compound	space group	system	method	remark	result	experiment
C4H4As8	P21/c	-	DFT (PBEsol)	-	effective mass of electrons 0.79 m0	-
Sc6Ru3Rh2	Immm	-	TM	doubtful: it includes the strain energy of another functional's geometry	formation enthalpy -0.56 eV/atom	-
Ga<sub>2</sub>Fe<sub>6</sub>N	P4/mmm	-	hybrid DFT (HSE06)	-	net spin moment 1.36 Bohr magnetons per atom	-
TiPt2S3Se3	P3m1	-	DFT (LDA)	-	DOS within ~0.2 eV of E<sub>F</sub> 0.159 states/eV per atom	-
MoTiTa<sub>2</sub>Si<sub>4</sub>	Pmm2	uniaxial [010] strain of -0.5%	DFT (r2SCAN)	-	cell length a 3.000 angstrom; lattice constant b 7.873 angstrom; length of lattice vector c 5.179 angstrom; ρ 8.389 g cm⁻³; mean nearest-neighbour distance 2.584 angstrom; minimum distance from Mo to its nearest neighbors 2.550 angstrom	-
Ag2PtF6	P-3m1	on the lattice of K2PtF6	SCAN	-	effective mass of electrons 0.51 m0	-
Ag2FeCuBi2O8	P-4	-	DFT (PBEsol)	-	theoretical energy gap 0.00 eV	-
beta-Li3TaO4	C2/c	-	hybrid DFT (HSE06)	-	cell length a 8.494 angstrom; lattice constant b 8.506 angstrom; length of lattice vector c 9.274 angstrom; ρ 5.919 g cm⁻³; mean nearest-neighbour distance 1.975 angstrom; angle β between the conventional lattice vectors a and c 117.1 °	a = 8.508, b = 8.516, c = 9.338 Å (diffraction, on the paper's own axes)
SnCoSc<sub>2</sub>	P4/mmm	-	MACE-MPA-0 (machine-learned potential)	without LO-TO splitting	highest-frequency Γ mode without LO–TO splitting 221 cm-1	-
In<sub>2</sub>Au	Fm-3m	-	PET-OMAD-S (machine-learned potential)	-	mean atomic volume 23.3 Å³ per atom	volume 22.91 Å³/atom (diffraction)
beta-krypton difluoride	P4<sub>2</sub>/mnm	at 2 GPa	HSE06+BSE	-	binding energy of the lowest Q = 0 exciton 4.337 eV; spectral position of the lowest-energy bright exciton 4.566 eV	-
CdGa<sub>2</sub>O<sub>4</sub> (cadmium gallate)	P-42m	-	DFT (r2SCAN)	-	Hill-averaged shear modulus G<sub>H</sub> 30.69 GPa; Hill-averaged Young's modulus 83.60 GPa; C<sub>11</sub> 119.3 GPa; C<sub>12</sub> 102.6 GPa; C<sub>13</sub> 75.70 GPa	-
Fe<sub>6</sub>Si	R-3m	spin polarisation off	optPBE-vdW	-	DOS within ~0.2 eV of E<sub>F</sub> 2.790 states/eV per atom; energy relative to the ferromagnetically initialized state 375.7 meV per Fe atom	-
Nb<sub>3</sub>ScC<sub>2</sub>P<sub>2</sub>	P3m1	+1% [1-100] uniaxial strain, lateral dimensions fixed	PBEsol+DMFT	-	long-time d-shell moment in the paramagnet (maximum over sites) 0.031 Bohr magnetons; maximum instantaneous local moment of a d shell 1.685 Bohr magnetons; quasiparticle mass enhancement factor m*/m<sub>b</sub> 1.065	-
PdCoTi<sub>2</sub>	P4/mmm	-	DFT (r2SCAN)	-	theoretical energy gap 0.00 eV	-
UO<sub>2</sub>Br	Cmcm	uniaxial [100] strain of +0.8%	rVV10	-	net spin moment 0.25 Bohr magnetons per atom	-